We ran PET-OMat-S (machine-learned potential) on the potassium cadmium phosphide K4CdP2 in R-3m, rhombohedral and found that its volume is 36.8 Å³/atom.
We ran PBE+D3(BJ) on Nb2Mo2SSe7 in P3m1, trigonal (-1% biaxial strain in the (0001) plane) and found that its volume is 19.8 Å³/atom.
We ran SevenNet-l3i5 (machine-learned potential) on Cs4TlF5 in C2/m and found that its volume is 27.5 Å³/atom.
We ran DFT (PBE) on MnCo3 intermetallic in Cmmm, orthorhombic and found that its volume is 11.3 Å³/atom.
We ran MEAM (force field) on CoFe intermetallic in Cmmm, orthorhombic (+0.5% uniaxial strain along [001]) and found that its volume is 11.4 Å³/atom. In experiments on unstrained CoFe (Pm-3m), the volume is 11.66 Å³/atom (diffraction).
We ran SCAN on 3C-SiC in F-43m, cubic (+3% biaxial strain in the (001) plane) and found that its volume is 10.7 Å³/atom. In experiments on unstrained SiC (F-43m), the volume is 10.35 Å³/atom (diffraction).
When the lead manganese vanadium oxide PbMn3V4O12 in Im-3, cubic is calculated with DFT (PBE), the volume is 10.5 Å³/atom.
We ran DFT (PBEsol) on Si2CGe in Cm, monoclinic and found that its volume is 14.9 Å³/atom.
We ran PET-OMAD-S (machine-learned potential) on SiC2 in P-3m1, trigonal (+0.5% biaxial strain in the (0001) plane) and found that its volume is 9.1 Å³/atom.
When TiGeSi2N4O2 in P1, triclinic (-1% uniaxial strain along [010]) is calculated with DFT (PBEsol), the volume is 13.5 Å³/atom.
We ran MACE-MPA-0 (machine-learned potential) on Au2CuSn intermetallic in Pmm2, orthorhombic and found that its volume is 18.3 Å³/atom.
We ran PET-MAD-S 1.6 (machine-learned potential) on Sr2ZnBi2 intermetallic in Ibam, orthorhombic and found that its volume is 33.7 Å³/atom.
We ran rev-vdW-DF2 on the manganese chloride MnCl2 in Fm-3m, cubic (remark: not the ground state) and found that its volume is 20.8 Å³/atom.
When SnSi6C in Cm, monoclinic is calculated with DFT (PBEsol), the volume is 18.3 Å³/atom.
We ran PET-OMAD-S (machine-learned potential) on KLiBrI in R3m (at 1.5 GPa) and found that its volume is 28.0 Å³/atom.
We ran DFT (PBEsol) on anatase TiO2 and found that its volume is 11.4 Å³/atom. In the lab, it shows a volume of 12.01 Å³/atom (diffraction).